At the OFR2 level, magnesium iron oxide (Mg7FeO8) (P4/mmm) shows a near-Fermi-level density of states (DOS, window half-width ≈ 0.4 eV) of 0.168 states/eV per atom, a spin polarization P close to the Fermi level of -91.78 % and a maximum site-projected spin moment of 3.542 μ_B.

At the PET-OMat-S (machine-learned potential) level, TaTi5C2 (Pm) shows a shear modulus (VRH average) of 55.68 GPa, a Hill Young's modulus EH of 147.9 GPa, a Poisson's ratio νH in the Hill approximation of 0.328, a longitudinal wave speed cL in a polycrystal of 5.882 km/s, a transverse wave speed cT in a polycrystalline solid of 2.976 km/s and a θD from elastic constants of 405.7 K.

According to PET-OMat-S (machine-learned potential), the Ta-W-Co compound Ta3W2Co (Cmmm) has a bulk modulus of 222 GPa.

At the SevenNet-l3i5 (machine-learned potential) level, MnRhGa (Pnma) (remark: not the ground state) shows an atomic volume of 14.1 Å³ per atom.

At the vdW-DF-cx level, YGe3O6H3 (R3m) (remark: doubtful: it includes the strain energy of another functional's geometry) shows an enthalpy of formation of -1.46 eV per atom.

According to PET-OMat-S (machine-learned potential), the Nb-Rh compound Nb3Rh (Pm-3n) has a longitudinal wave speed cL in a polycrystal of 5.959 km/s, a transverse wave speed cT in a polycrystalline solid of 3.195 km/s and a θD from elastic constants of 410.6 K.

At the TASK level, indium sulfide (In3S4) (Fd-3m) (-2% biaxial strain in the (001) plane) shows a computed VBM–CBM gap of 0.00 eV.

According to HSE12s, calcium telluride (R-3m) has a computed VBM–CBM gap of 3.02 eV. As measured, CaTe (Fm-3m) has an optical gap of 4.1 eV.

According to HSE06+D3, C6H5ClN2 (P-1) has a computed Eg (direct) of 3.562 eV.

According to hybrid DFT (HSE06), HfZn3AlGa2 (C2/c) has a computed VBM–CBM gap of 0.00 eV.

According to r²SCAN+D3(BJ), Ti4GeSe10 (P-3m1) has a density ρ of 5.292 g/cc, a mean nearest-neighbor separation of 2.548 angstrom, a unit-cell edge length a of 3.549 angstrom, a lattice parameter c of 30.30 angstrom and an average nearest-neighbor distance at the 6-coordinate Ge site of 2.538 angstrom.

At the DFT (PBEsol) level, the Ru-Ni-Al compound Ru4NiAl5 (C2/m) (-1.5% uniaxial strain along [010]) shows an atomic volume of 12.8 Å³ per atom.

According to SCAN+rVV10, the La-Cu-Au-In compound La2CuAu3In4 (P-4m2) has a computed VBM–CBM gap of 0.00 eV.

According to AM05, lanthanum lutetium oxide (P3m1) has an electron band mass of 1.10 m_0.

At the MS-PBEl level, Nb2Co2SiGe (P-4m2) (-2.4% uniaxial strain along [001]) shows a computed VBM–CBM gap of 0.96 eV.

According to HSE12s, Ca2Li2STeF2 (P4mm) has a computed Eg (direct) of 3.009 eV.

According to DFT (r2SCAN), SrAu2Ga2 (P4/nmm) (at 4 GPa) has a near-Fermi-level density of states (DOS, window half-width ≈ 0.2 eV) of 0.406 states/eV per atom.

According to DFT (PBEsol), the Co-Ni-Cu compound CoNiCu3 (Cm) has an atomic volume of 10.9 Å³ per atom.

According to vdW-DF3-opt1, LiS (P63/mmc) (+1.5% biaxial strain in the (0001) plane) has a computed VBM–CBM gap of 1.17 eV.

According to AK13, nickel chromium tin oxide (NiCr2SnO6) (R3) has a magnetic moment of 0.40 μB/atom.

According to MS1, krypton (Fm-3m) (at 4 GPa) has an electron band mass of 0.40 m_0. In the lab, Kr (solid, Fm-3m) at ambient pressure shows an electron mass of 0.5 m_e (from Wannier series of methyl iodide impurity, impurity absorption spectra).

According to DFT-LDA, 1T'-TaTe2 (C2/m) has a near-Fermi-level density of states (DOS, window half-width ≈ 0.2 eV) of 0.392 states/eV per atom.

At the DFT (PBEsol) level, scheelite-type calcium tungstate (-1.5% uniaxial strain along [001]) shows an atomic volume of 12.7 Å³ per atom. In the lab, unstrained CaWO4 (I41/a) shows a volume of 13.03 Å³/atom (diffraction).

At the DFT (r2SCAN) level, the Co-Ni-In compound Co2NiIn2 (R3m) shows a magnetic moment of 0.73 μB/atom.

According to DFT (PBEsol), TiCo7 (Fm-3m) has an enthalpy of formation of -0.08 eV per atom.

According to HSE06+D3, C2H6Hg (P21/c) (at 2 GPa) has an electron band mass of 0.87 m_0.

According to DFT (PBEsol), titanium telluride (Ti5Te4) (I4/m) has an enthalpy of formation of -0.26 eV per atom.

According to SevenNet-0 (machine-learned potential), the Fe-Rh-Pt-Ni compound FeRhPtNi (Pmmm) has an enthalpy of formation of -0.12 eV per atom.

According to evGW0@r²SCAN, Hf2ZrGeO8 (C2/m) has a computed VBM–CBM gap of 4.45 eV.

At the rVV10 level, C14H4Te12 (P-1) shows an atomic volume of 20.9 Å³ per atom.

According to hybrid DFT (HSE06), hafnium titanium chromium silicide (Hf3TiCr2Si4) (Amm2) has a near-Fermi-level density of states (DOS, window half-width ≈ 0.2 eV) of 0.296 states/eV per atom.

According to DFT (PBEsol), the Sc-Co-Rh-Pt compound Sc3CoRh2Pt6 (C2/m) (-1.2% biaxial strain in the (001) plane) has an atomic volume of 14.7 Å³ per atom.